DFT results

At the SevenNet-0 (machine-learned potential) level, tetragonal TiAgAl$_2$ (P4/mmm) (pressure: 4.5 GPa) (remark: without LO-TO splitting) shows a top optical phonon of 307 cm-1.
At the PET-MAD-S 1.6 (machine-learned potential) level, BiCuSeO (P4/nmm) shows a volume of 17.4 Å³/atom.
According to PET-MAD-S 1.6+D3(BJ) (machine-learned potential), HfSnCl8 (P2) (-4.5% uniaxial strain along [100], other dimensions held) has an energy relative to the unstrained cell of 8.141 meV/atom and a uniaxial stress, positive in tension of -2.283 GPa.
According to MACE-MPA-0 (machine-learned potential), cubic TaRu$_3$ (Pm$\bar{3}$m) has a longitudinal speed of sound in a polycrystal of 5.580 km/s, a transverse speed of sound in a polycrystal of 2.966 km/s and an elastic Debye temperature of 399.8 K.
According to SCAN, NbWTe4 (Cm) has a density of states within about 0.2 eV of the Fermi level of 0.486 states/eV per atom.
At the PET-MAD-S 1.6 (machine-learned potential) level, In2CS (R3m) shows a shear modulus (Hill average) of 31.58 GPa, a Young's modulus (Hill average) of 82.80 GPa, an elastic constant C11 of 142.2 GPa, an elastic constant C12 of 51.73 GPa, an elastic constant C13 of 36.10 GPa and an elastic constant C33 of 127.3 GPa.
According to LDA, cubic NbC has a density of states within about 0.2 eV of the Fermi level of 0.362 states/eV per atom and a mean Fermi velocity of 8.135 10⁵ m/s.
At the PBEsol level, CaAl2HfO6 (Imm2) shows a longest distance from Hf to its first shell of neighbours of 2.110 Å.
According to PBEsol+D3(BJ), In4TeSe2S (P3m1) has a volume of 27.9 Å³/atom.
According to PBEsol, rhombohedral HfSnSe$_4$ (R$\bar{3}$m) has a density of 7.094 g/cm³, a mean distance to the nearest neighbour of 2.760 Å, a lattice constant a of 4.550 Å, a lattice constant c of 24.01 Å and a mean distance from the Se site to its 10 nearest neighbours of 3.182 Å.
Measurements on GdPt2 (Fd-3m) find a volume of 18.54 Å³/atom (diffraction). At the PBEsol level, GdPt2 (Fd-3m) shows a volume of 18.4 Å³/atom.
At the TPSS level, orthorhombic Ta$_2$AsP (Imm2) (-2.25% (001) biaxial strain) shows a density of states within about 0.2 eV of the Fermi level of 0.135 states/eV per atom.
At the MACE-MPA-0 (machine-learned potential) level, tetragonal Pb$_2$TiZrO$_6$ (P4/mmm) shows a volume of 13.8 Å³/atom.
According to PET-OMat-S (machine-learned potential), Fe2CoPd5 (P4/mmm) (-0.75% biaxial strain in the (100) plane) has an energy relative to the unstrained cell of 1.506 meV/atom and a mean in-plane stress, positive in tension of -2.286 GPa.
According to HSE06@PBE, Mo2S3Se (P3m1) (+1.2% shear strain between [11-20] and [0001]) has a calculated smallest direct gap of 1.964 eV.
According to PBEsol, orthorhombic Cr$_3$Fe$_3$Sn$_2$ (Amm2) has an energy of formation of 0.16 eV/atom.
According to PBE, tetragonal LiVO$_2$ (I4$_1$/amd) (ε_[110] = +1.2%, uniaxial) has a net moment of 0.00 μB/atom.
At the rigid-ion Morse (force field) level, rhombohedral Mg$_2$TiSiO$_6$ (R3) shows a bulk modulus of 177 GPa.
At the LDA level, tetragonal NiCu$_2$Zn (P4/mmm) shows a density of states within about 0.2 eV of the Fermi level of 0.266 states/eV per atom.
According to r2SCAN, orthorhombic W$_3$C (Pnma) (-2.4% (010) biaxial strain) (remark: doubtful) has an energy relative to the unstrained cell of 29.12 meV/atom.
According to LDA, cubic double perovskite Sr2CdWO6 (Fm-3m) (at 2 GPa) has a calculated smallest direct gap of 3.015 eV.
At the PET-MAD-S 1.6 (machine-learned potential) level, rhombohedral Li$_2$TaNbO$_6$ (R3) (+2% (0001) biaxial strain) shows an energy relative to the unstrained cell of 8.844 meV/atom and a mean in-plane stress, positive in tension of 6.265 GPa.
At the PBEsol level, tetragonal Mn$_2$TeO$_6$ (P4$_2$/mnm) (ε_[110] = -2%, uniaxial) shows a net moment of 0.67 μB/atom.
According to r2SCAN, tetragonal Cr$_2$Tl (I4/mmm) (+3% biaxial (001) strain at constant perpendicular cell length) has a density of states within about 0.2 eV of the Fermi level of 0.893 states/eV per atom, a mean Fermi velocity of 3.259 10⁵ m/s, an energy relative to the unstrained cell of 30.61 meV/atom and a mean in-plane stress, positive in tension of 10.12 GPa.
At the rev-vdW-DF2 level, trigonal Li$_2$PbMgP$_2$O$_8$ (P$\bar{3}$) shows a calculated band gap of 4.79 eV.
According to r²SCAN+rVV10, orthorhombic CuSn$_2$ZnO$_4$ (Imm2) (pressure: 3 GPa) has a volume of 15.2 Å³/atom.
According to PBE, monoclinic Y$_2$GeSiO$_7$ (Cm) (ε_[001] = -0.5%, uniaxial) has a longest distance from Si to its first shell of neighbours of 1.657 Å and a mean transverse strain of 0.169 %.
According to PBE, trigonal CdHgAsCl (P3m1) (pressure: 0.5 GPa) has a change in volume of -1.679 %.
According to GFN1-xTB (tight binding), trigonal Si$_3$C$_2$Ge (P3m1) (pressure: 6 GPa) (remark: doubtful: the average over energy may be far from the value at the Fermi level itself, and can even change the other way) has a density of states within about 0.4 eV of the Fermi level of 0.287 states/eV per atom.
At the MACE-MPA-0 (machine-learned potential) level, Cu4TiS4 (I-42m) (at 5 GPa) shows a volume of 16.5 Å³/atom.
At the PET-MAD-S 1.6 (machine-learned potential) level, hexagonal Sc$_2$Nb$_2$Al$_3$ (P6/mmm) shows a shear modulus (Hill average) of 71.31 GPa, a Young's modulus (Hill average) of 174.1 GPa, an elastic constant C11 of 198.8 GPa, an elastic constant C12 of 45.69 GPa, an elastic constant C13 of 60.21 GPa and an elastic constant C33 of 207.5 GPa.
At the LDA level, MnBr2 (C2/m) (+0.8% biaxial strain in the (001) plane) (remark: doubtful) shows a hole mass (harmonic mean over directions) of 1.465 m_e.